According to r2SCAN meta-GGA, K5LiCa3Ge6As12 (space group P-62m) has a formation energy from the elements of -0.43 eV per atom.
As measured, CoSbS (pararammelsbergite type, Pbca) has a band gap of 0.5 eV (thermal gap, from data above 600 K, resistivity vs temperature). According to HSE06 hybrid DFT, CoSbS (space group P2₁3) has a calculated band gap of 1.40 eV.
According to r2SCAN+rVV10, with faces that a learned potential relaxed and DFT didn't, CsZr₃N₄ (space group R-3m) has an E_f (5 nm NP, from slabs relaxed by MLIP, not DFT) of -1.519 eV per atom.
At the HSE06 hybrid DFT level, Zn₂TiON₂ (space group Cmc2₁) shows a formation energy from the elements of -1.09 eV per atom.
At the r2SCAN meta-GGA level, Hf₄NbC₄N (space group I4/m) shows a calculated density of 11.97 g/cm3, an energy above the lowest-energy combination of other phases of 41 meV per atom, a cohesive energy Ec of 7.88 eV per atom and an electronic density of states at the Fermi level N(EF) of 0.25 per eV per atom.
According to r2SCAN+rVV10, Li2SnTeO6 (space group R3) has a magnetization M of 0.00 μB/atom.
According to r2SCAN meta-GGA, the (110) surface of CaMoB4 (space group Pbam) (slab: large) has an E_ads(H) from r2SCAN of -1.70 eV, an E_ads(N) from r2SCAN of -1.29 eV and a r²SCAN adsorption energy difference ΔE_H* − ΔE_N* of -0.41 eV.
At the r2SCAN meta-GGA level, NaNb₉W₄Se₂ (space group P4/mmm) shows a V/N of 17.7 Å³/atom.
At the HSE06+D3 level, BaSrCuGaO₃Se (space group P4/nmm) shows a magnetization M of 0.00 μB/atom.
At the r2SCAN meta-GGA level, Ru2Ga2Al (space group I4/mmm) shows a V/N of 13.7 Å³/atom.
According to r2SCAN meta-GGA, Hf₂W₃Re (space group R-3m) has a shear modulus of 105 GPa and a Young's modulus (Y) of 276 GPa.
According to r2SCAN meta-GGA, SrB₆O₁₀ (space group P2₁) has a magnetization M of 0.00 μB/atom.
At the r2SCAN meta-GGA level, NaNb₈C₆As₄ (space group Pm) shows a magnetization M of 0.00 μB/atom.
According to HSE06+D3, Mg₄As₂Te (space group R-3m) has a magnetization M of 0.00 μB/atom.
According to r2SCAN meta-GGA, TiTa₃Si₂ (space group Cmmm) has a shear modulus of 128 GPa and a Young's modulus (Y) of 320 GPa.
According to HSE06 hybrid DFT, BeSnP₂ (space group Pna2₁) has a calculated band gap of 1.49 eV.
When Li3TaO4 (alloy, Fm-3m) is measured, the smallest direct gap is 4.95 eV (diffuse reflectance). According to HSE06 hybrid DFT, Li3TaO4 (space group I-43m) has a calculated smallest valence-to-conduction band separation at the same k-point of 6.04 eV.
At the r2SCAN+U level, NiTi₁₁O₂₄ (space group C222) shows a shear modulus of 66 GPa and a Young's modulus (Y) of 177 GPa.
According to r2SCAN meta-GGA, Sr₃NiCu₂ (space group Cmcm) has a calculated density of 4.08 g/cm3, an energy above the lowest-energy combination of other phases of 12 meV per atom, a cohesive energy Ec of 3.02 eV per atom and an electronic density of states at the Fermi level N(EF) of 0.67 per eV per atom.
At the r2SCAN+U level, Na2V(PO4)2 (space group P-3) (remark: the magnetic order is undecided) shows a max. atomic moment of 0.84 Bohr magnetons, a saturation magnetisation μ_0M_s of 0.07 T and an E(lowest non-FM order) − E(FM) of 0.0 meV per magnetic atom.
At the a hybrid's calculation of manganese's light (HSE06 ΔSCF on r2SCAN+U's structure, scaled to measurement) level, orthorhombic CaZrO3 (space group Pnma) shows an emission energy Eem of Mn²⁺ of 1.9 eV.
According to r2SCAN+rVV10, H2SiCO (space group Cmc21) has a bulk modulus B of 28 GPa.
According to HSE06 (on a learned potential's structures, which DFT didn't relax again where its forces were small, with any size correction from that potential's own relaxations, and in HSE06's lattice), HfTaO₃N (space group P2₁) (ion: Cu, by: interstitial, directions: 1) has a lowest barrier to long-range interstitial Cu migration with the HSE06 hybrid functional of 1.66 eV.
According to r2SCAN meta-GGA, HfFe₆Sn₆ (space group P6/mmm) has a max. atomic moment of 2.70 Bohr magnetons, a saturation magnetisation μ_0M_s of 0.00 T, a Fermi-level spin polarization magnitude of 0.00 % and an E(lowest non-FM order) − E(FM) of -10 meV per magnetic atom.